At the DFT (PBEsol) level, orthorhombic Mn5FeSn2 (space group #38) (lattice parameters set to Mn5FeGe2 values) shows a net magnetization of 1.12 μ_B/atom. According to DFT (PBE), Mn3NiN (space group P4/mmm) (-0.5% uniaxial strain along [110]) has a N(E) within ~0.2 eV of E_F of 0.859 states/eV per atom, a spin polarisation near the Fermi level of 55.11 % and a maximum site-projected spin moment of 3.399 Bohr magnetons. At the DFT-LDA level, orthorhombic WMoSi4 (space group #65) (biaxially strained by -3% in the (100) plane) shows an atomic volume of 12.5 Å³/atom. According to SCAN, cubic perovskite CsHgF3 (space group Pm-3m) has a formation energy from the elements of -2.17 eV/atom. At the DFT (PBE) level, orthorhombic Ta2ZnGe (space group #47) shows a N(E) within ~0.2 eV of E_F of 0.478 states/eV per atom and an avg. Fermi velocity v_F of 5.096 10⁵ m/s. As measured, Ba2PrSbO6 (Fm-3m) has a = 8.572 Å and a density of 6.676 g/cm³. At the DFT (PBEsol) level, cubic Ba2PrSbO6 (space group #225) shows a unit-cell edge length a of 8.550 Å, a crystallographic density D_x of 6.729 g/cc, a mean nearest-neighbor separation of 2.241 Å, a shortest Sb–neighbor distance in the first coordination shell of 2.013 Å and a longest Sb–X distance (X = first-shell neighbor) of 2.013 Å. Experimentally, Ag (Fm-3m) has a volume of 17.06 Å³/atom (diffraction). At the DFT-LDA level, body-centered cubic Ag shows an atomic volume of 16.2 Å³/atom. At the DFT (PBEsol) level, orthorhombic PdNiGe2 (space group #26) shows a longest Ge–X distance (X = first-shell neighbor) of 2.870 Å.